Calculations on Ta2O5 (C2/m) (-0.5% biaxial strain in the (001) plane) with DFT (LDA) yield a volume of 13.1 Å³/atom. In experiments on unstrained Ta2O5 (Pmmm), the volume is 12.73 Å³/atom (diffraction).
With DFT (r2SCAN), we obtain for Ta5VN6 (P-6) (+1% uniaxial strain along [1-100]) a volume of 11.1 Å³/atom.
Calculations on wurtzite AlP (P63mc) (at 3 GPa) with GFN1-xTB (tight binding) yield a volume of 20.7 Å³/atom.
Calculations on MgZnO2 (C2/m) (at 2.5 GPa) with r2SCAN+D3(BJ)-ATM yield a volume of 9.3 Å³/atom.
Calculations on AuCuSn2 (Pnnm) (+1% uniaxial strain along [010]) with DFT (PBE) yield a volume of 21.7 Å³/atom.
Calculations on CaCu5-type LaCu5 with DFT (PBE) yield a volume of 16.2 Å³/atom.
With DFT (PBE), we obtain for CdCuO2 (R3m) a volume of 14.2 Å³/atom.
With PET-OMat-S+D3(BJ) (machine-learned potential), we obtain for Mg4Te3Se (P-43m) a volume of 31.1 Å³/atom.
Calculations on hcp Ag (P63/mmc) (+2.4% biaxial strain in the (10-10) plane) with EAM (force field) yield a volume of 17.5 Å³/atom. In experiments on unstrained Ag (P63/mmc), the volume is 17.81 Å³/atom (diffraction).
Calculations on InGa3N4 (Cm) (+3% biaxial strain in the (100) plane) with PET-OMAD-S+D3(BJ) (machine-learned potential) yield a volume of 12.7 Å³/atom.
Calculations on Sn2Ge7Si3 (P3m1) with MACE-MPA-0 (machine-learned potential) yield a volume of 24.5 Å³/atom.
Calculations on α-Ti (at 16 GPa) with MACE-MPA-0 (machine-learned potential) yield a volume of 15.7 Å³/atom. In the lab, Ti (P63/mmc) at ambient pressure shows a volume of 17.66 Å³/atom (diffraction).
With DFT (PBEsol), we obtain for LuRuB (P-62m) a volume of 13.7 Å³/atom.
With PBE+U, we obtain for YCoTeO6 (P-31c) a volume of 12.2 Å³/atom.
With PET-MAD-S 1.6 (machine-learned potential), we obtain for SrTiO3 (Amm2) a volume of 11.9 Å³/atom. In the lab, SrTiO3 (Pm-3m) shows a volume of 11.85 Å³/atom (diffraction).
With DFT (PBEsol), we obtain for CsRbPb2I6 (P4/mmm) a volume of 48.5 Å³/atom.
Calculations on Ti2MoPtSi4 (Pm) with PET-MAD-S 1.6 (machine-learned potential) yield a volume of 14.9 Å³/atom.
With DFT (PBE), we obtain for SrCaCu2Se4 (P4/mmm) (-0.75% biaxial strain in the (100) plane) a volume of 24.2 Å³/atom.
With SCAN, we obtain for Pb2HfTiO6 (P4mm) a volume of 13.3 Å³/atom.
With PET-MAD-S 1.6 (machine-learned potential), we obtain for chalcopyrite CuGaS2 a volume of 18.6 Å³/atom. When it is measured, the volume is 18.75 Å³/atom (diffraction).
Calculations on NbWSe4 (P-6m2) (-4.5% uniaxial strain along [1-100]) with rVV10 yield a volume of 21.6 Å³/atom.
With DFT (PBEsol), we obtain for wurtzite InP (P63mc) (+2% biaxial strain in the (0001) plane) a volume of 26.0 Å³/atom. When unstrained InP (F-43m) is measured, the volume is 25.41 Å³/atom (diffraction).
With PET-OMAD-S (machine-learned potential), we obtain for shandite-type Ni3Tl2S2 (-3% biaxial strain in the (10-10) plane) a volume of 16.1 Å³/atom.
Calculations on WMo3S8 (Pmm2) (+2% biaxial strain in the (010) plane) with rev-vdW-DF2 yield a volume of 18.5 Å³/atom.